Simulation summary

Hf3V2Ge3 [P63/mcm] was studied in r²SCAN, where its μ_0M (r2SCAN) equals 0.00 T.
monoclinic Li2SnTe3 [Cc] was studied in r²SCAN, where its calculated band gap equals 1.19 eV.
tetragonal K2TeBr4 [I4/mmm] was studied in r2SCAN+rVV10, where its net magnetization equals 0.00 Bohr magnetons per atom.
The (130) surface of Nb3N2 [Immm] was studied in r²SCAN, where its surface energy γ equals 1.62 J m-2.
Within HSE, tetragonal TiSn2O6 [P4_2/mnm] is found to have a calculated direct band gap of 3.54 eV and a calculated Eg (with SOC) of 3.54 eV.
trigonal SbTeBr [P3m1] was studied in r2SCAN+rVV10, where its net magnetization equals 0.00 Bohr magnetons per atom.
triclinic C2S7Cl6 [P-1] was studied in r2SCAN+rVV10, where its density equals 2.07 g cm⁻³, its energy above the lowest-energy combination of other phases equals 95 meV/atom and its E_coh per atom equals 3.09 eV per atom.
monoclinic MnSc2Se2S2 [Cm] was studied in HSE, where its calculated direct band gap equals 1.77 eV.
the (30-31) hexagonal YNi5 surface [P6/mmm] was studied in r²SCAN, where its work function φ equals 3.96 eV.
Within r²SCAN, orthorhombic Gd3RuO7 [Cmcm] is found to have an atomic volume of 13.1 Å^3/atom. In the lab, it shows a volume of 13.11 Å³/atom (diffraction).
the (0001) hexagonal NaBeP surface [P6_3/mmc] was studied in r²SCAN, where its surface energy γ equals 0.68 J m-2.
Within HSE, hexagonal ErInO3 [P6_3cm] (remark: 4f levels left out) is found to have a calculated direct band gap of 3.79 eV.